First-principles data

Crystal & Space group & System & Functional & Remark & Result & experimental value \\
\hline
trigonal ordered Hf0.5Zr0.5C & P3m1, #156 & - & PBEsol & - & average volume per atom 12.5 Å³/atom & - \\
Nb (niobium) & - & -1.6% biaxial strain in the (110) plane & optB88-vdW & - & average volume per atom 18.2 Å³/atom & unstrained Nb (Im-3m): volume = 18.56 Å³/atom (diffraction) \\
rhombohedral TaGd6O12 & R-3, #148 & - & MACE-MPA-0 (machine-learned potential) & without LO-TO splitting & highest optical phonon frequency at Γ 702 cm⁻¹ & - \\
hexagonal NaK2P & P6_3/mmc, #194 & - & SevenNet-0 (machine-learned potential) & - & enthalpy of formation -0.28 eV atom⁻¹ & - \\
FeRuCo16 & C2/m & - & r2SCAN & - & density ρ 9.126 g/cm^3; mean nearest-neighbour distance 2.453 Å; lattice parameter a 8.311 Å; unit-cell parameter b 7.523 Å; cell length c 7.073 Å; lattice parameter β (conventional cell) 115.2 ° & - \\
trigonal PdAs2O6 (palladium metaarsenate) & P-31m, #162 & +1% biaxial strain in the (10-10) plane & r2SCAN & - & DOS near E_F (about ±0.2 eV) 0.446 states/eV per atom; strain energy 1.372 meV/atom; half-trace of the in-plane stress tensor (compression negative) 2.408 GPa & - \\
orthorhombic TiCoAgO4 & Pnma, #62 & - & PBE+U & - & calculated band gap on the k-point mesh, which may exceed the true gap (0 if below 0.1 eV) 0.67 eV & - \\
monoclinic C2H4Sb4 & Cc, #9 & - & rVV10 & - & enthalpy of formation 0.17 eV atom⁻¹ & - \\
orthorhombic MoNb5 & Cmmm, #65 & - & HSE06 & - & DOS near E_F (about ±0.2 eV) 0.972 states/eV per atom & - \\
triclinic ordered Cd0.75Hg0.25Se0.25S0.75 & P1, #1 & - & HSE03 & doubtful: it includes the strain energy of another functional's geometry & E − E(Amm2 ordering) 2.157 meV/atom & - \\
orthorhombic ordered Ba1.5Sr0.5GeO4 & Amm2, #38 & +3% shear strain between [100] and [010] & BEEF-vdW & - & strain energy 2.078 meV/atom; shear stress 1.473 GPa & - \\
tetragonal Ni2AuCuCo & P4mm, #99 & - & TM & - & calculated band-gap energy 0.00 eV & - \\
rhombohedral Cu2Ir2Ru3 & R-3m, #166 & - & PBEsol & - & compression modulus 288 GPa & - \\
orthorhombic Cs3H2F & Cmmm, #65 & - & WC & - & longitudinal sound velocity v_l (polycrystalline) 2.670 km s⁻¹; v_t (polycrystal) 1.571 km s⁻¹; Debye temperature from elastic constants 169.7 K & - \\
trigonal Cd2PbSeTe2 & P3m1, #156 & at 1 GPa & PBEsol & doubtful & CBM effective mass 0.19 mₑ & - \\
cubic Cu3V & Fm-3m, #225 & - & LDA & - & DOS near E_F (about ±0.2 eV) 0.525 states/eV per atom; Fermi-surface average of v_F 2.823 10⁵ m/s & - \\
tetragonal ordered Hg0.5Mg0.5Se0.5Te0.5 & P-4m2, #115 & - & r2SCAN & - & enthalpy of formation -0.72 eV atom⁻¹ & - \\
tetragonal Ni2ZrSi2 & I4/mmm, #139 & -1% biaxial strain in the (100) plane & HSE12 & - & calculated band-gap energy 0.00 eV & - \\
Sn4SiC3 & P-6m2 & - & LDA & - & calculated band-gap energy 0.00 eV & - \\
LaMn2 & Fd-3m & - & HISS & not the ground state & DOS near E_F (about ±0.2 eV) 0.833 states/eV per atom; DOS spin polarization near E_F -31.88 %; maximum local spin moment 4.771 Bohr magnetons & - \\
TbMnSb2 & P4/nmm & - & PBEsol+DMFT & - & highest long-lived on-site d-electron moment in the paramagnetic (PM) phase 3.405 Bohr magnetons; largest instantaneous d-shell magnetic moment 3.573 Bohr magnetons & - \\
hexagonal PdZr6Se2 & P-62m, #189 & - & r2SCAN & - & DOS near E_F (about ±0.2 eV) 0.515 states/eV per atom & - \\
Pd (palladium) & - & - & PBEsol & - & DOS near E_F (about ±0.2 eV) 2.211 states/eV per atom; Fermi-surface average of v_F 2.987 10⁵ m/s; G_VRH 54.79 GPa; VRH-averaged elastic modulus E 151.1 GPa; elastic stiffness coefficient c11 250.1 GPa; elastic stiffness coefficient c12 186.6 GPa & shear modulus = 44 GPa (fcc), Young's modulus = 117 GPa (cold worked), C11 = 222.13 GPa (single crystal, 293 K, ultrasonic), C12 = 176.1 GPa (0 K, adiabatic) \\
trigonal ordered Hf0.75Ti0.25SSe & P-3m1, #164 & +1% biaxial strain in the (0001) plane & r²SCAN+D3(BJ) & - & lattice parameter a 3.671 Å; cell length c 23.87 Å; density ρ 6.124 g/cm^3; mean nearest-neighbour distance 2.579 Å; shortest center-to-vertex distance in the Se coordination polyhedron 2.577 Å; longest Se–X distance (X = first-shell neighbor) 2.646 Å & - \\